Computed values

We ran r2SCAN on SrCa3Cu4 in P3m1 (uniaxial strain ε = -1% along [1-100]) and found that its V/N is 27 Å^3/atom.
We ran r2SCAN on LuAu2 in P6/mmm (uniaxial strain ε = +2.4% along [0001]) and found that its V/N is 21 Å^3/atom.
When SrMoS3 in Pm-3m (at a pressure of 1.5 GPa) is calculated with r2SCAN, the V/N is 21 Å^3/atom.
When InGa2AlSb4 in I-4 is calculated with MACE-MPA-0 (machine-learned potential), the V/N is 31 Å^3/atom.
We ran r2SCAN on Ag4CuAl3 in P2/m and found that its V/N is 16 Å^3/atom.
When Ba2SrCaSe3S in Pm is calculated with r2SCAN, the V/N is 32 Å^3/atom.
In experiments on CO2 (Pa-3) at ambient pressure, the volume is 14.82 Å³/atom (150 K, diffraction). We ran rVV10 on carbon dioxide (CO2) in P42/mnm (at a pressure of 0.5 GPa) (remark: doubtful: two programs disagree under rVV10) and found that its V/N is 13 Å^3/atom.
When IrPtRh4Ni2Al8 in Imm2 is calculated with PBEsol, the V/N is 13 Å^3/atom.
Measurements on NaCrSe2 (R-3m) at ambient pressure find a volume of 20.34 Å³/atom (4 K, diffraction). We ran PBEsol on NaCrSe2 in P-3m1 (at a pressure of 3 GPa) and found that its V/N is 19 Å^3/atom.
When PdCo2PtGe2 in Amm2 is calculated with r2SCAN, the V/N is 14 Å^3/atom.
In the lab, unstrained PbO (Pbcm) shows a volume of 19.08 Å³/atom (diffraction). We ran optB88-vdW on beta-lead(II) oxide in Pbcm (uniaxial strain ε = +2% along [010]) and found that its V/N is 20 Å^3/atom.
When NbMoW4CN5 in Pm is calculated with r2SCAN, the V/N is 10 Å^3/atom.
When InSbSSe2 in P3m1 (uniaxial strain ε = +1% along [11-20]) is calculated with LDA, the V/N is 24 Å^3/atom.
When InAl5As3Sb3 in P3m1 is calculated with HSE06, the V/N is 27 Å^3/atom.
When CuAl8 in I4/mmm is calculated with LDA+SOC, the V/N is 15 Å^3/atom.
We ran rev-vdW-DF2 on tellurium tetraiodide (TeI4) in I41/amd (uniaxial strain ε = +2.25% along [001]) and found that its V/N is 42 Å^3/atom.
When CdZn3Se3Te in Imm2 is calculated with GAM, the V/N is 28 Å^3/atom.
When Ag2HgSnS2Se2 in Cm is calculated with PET-OMat-S (machine-learned potential), the V/N is 27 Å^3/atom.
When Li2ZnGeS2Se2 in Fmm2 is calculated with r2SCAN, the V/N is 21 Å^3/atom.
When In4Al3P4As3 in R3m is calculated with PBEsol, the V/N is 24 Å^3/atom.
When MgCd2Sc6Ga3 in C2/m is calculated with PBEsol, the V/N is 20 Å^3/atom.
We ran r2SCAN on LaNiAs in P63/mmc and found that its V/N is 21 Å^3/atom.
We ran PET-OMat-S (machine-learned potential) on Ir2Co3PtAl2 in Pmmm (+1% biaxial strain in the (001) plane) and found that its V/N is 13 Å^3/atom.
When CuInSbS4 in Imma is calculated with PBEsol, the V/N is 21 Å^3/atom.